Within r2SCAN, the (101) surface of Be2GeO4 (I-42d) is found to have a surface energy σ of 1.27 J m⁻².
Within r2SCAN+rVV10, the (21-30) facet of hexagonal ZnS is found to have a surface energy σ of 0.65 J m⁻².
Within r2SCAN, trigonal Sr3Mg2CdZn3Sb6 (#156) is found to have a formation enthalpy of -0.71 eV per atom.
orthorhombic HfZrAl5Si (#51) was studied in r2SCAN, where its formation enthalpy equals -0.41 eV per atom.
Ge7Se (C2/m) was studied in r2SCAN+rVV10, where its Λ at κ_cum/κ_L = 0.5 (r2SCAN phonon BTE, 300 K) equals 43.4 nm and its 4ph scattering rate Γ_4ph normalised by the total rate for heat-carrying modes at room temperature (BTE with r2SCAN force constants) equals 8.3 %.
trigonal W2Si2AsP5 (#156) (temperature: 300) was studied in r2SCAN+rVV10, where its vdW-corrected r2SCAN phonon thermal conductivity κ_ph in the direction of best heat conduction at room temperature equals 89.4 W/mK, its direction-averaged phonon thermal conductivity of the isotopically pure crystal at room temperature from the Boltzmann transport equation with r2SCAN equals 63.54 W/mK, its 4ph scattering rate Γ_4ph normalised by the total rate for heat-carrying modes at room temperature (BTE with r2SCAN force constants) equals 8.0 %, its Λ at κ_cum/κ_L = 0.5 (r2SCAN phonon BTE, 300 K) equals 224.6 nm, its κ_L along a at room temperature (BTE, r2SCAN) equals 89.45 W/mK and its lattice contribution to the thermal conductivity along b at room temperature (Boltzmann transport, r2SCAN meta-GGA) equals 89.45 W/mK.
Within HSE06, monoclinic KCaMoReO8 (#13) (temperature: 300) is found to have a phonon thermal conductivity along c at room temperature from Boltzmann transport calculations with the HSE06 hybrid functional of 1.06 W/mK.
Within r2SCAN, Ni3Sn-type Mn3Sn is found to have a bulk modulus B_0 of 76 GPa. When it is measured, the bulk modulus is 64.5 GPa (hexagonal kagome, antiferromagnetic, single crystal, 300 K, resonant ultrasound spectroscopy).